formula; symmetry; functional; atomic volume [Å3/atom]; experimental value
NaInW₂O₈; P2/c; r²SCAN+rVV10; 12.1; volume = 12.27 Å³/atom (diffraction)
Ti₃MoRh; Cmcm; DFT (r2SCAN); 15.5; -
Pr₂Rh₃Si; R-3m; DFT (r2SCAN); 18.4; -
LaRhO3; Pnma; DFT (r2SCAN); 12.5; volume = 12.43 Å³/atom (294 K, diffraction)
Ti3P-type Nb₃Si; -; revTPSS; 16.8; volume = 16.95 Å³/atom (diffraction)
Sr2Bi2S5; P-3m1; HSE06+D3; 25.4; -
Co₉Si₄B₂; I-42m; DFT (r2SCAN); 9.9; -
ZrIrAl; Amm2; DFT (r2SCAN); 16.9; -
Zr5Pt3; P63/mcm; DFT (r2SCAN); 19.9; -
corundum-type In₂S₃; -; r²SCAN+rVV10; 22.1; volume = 21.83 Å³/atom (diffraction)
hexagonal ZrO; P-62m; r²SCAN+rVV10; 12.8; ZrO (Fm-3m): volume = 12.33 Å³/atom (diffraction)
Ti₄GeSi₃; P2₁/m; DFT (r2SCAN); 15.0; -
RbBiS₂; R-3m; r²SCAN+rVV10; 28.3; -
ZnSO₄; F-43m; hybrid DFT (HSE06); 19.8; ZnSO4 (Pnma): volume = 11.55 Å³/atom (diffraction)
Ag₂CdSiO₄; I-4; hybrid DFT (HSE06); 13.5; -
Cu₁₆RuMo₇O₃₂; P1; DFT (r2SCAN); 12.9; -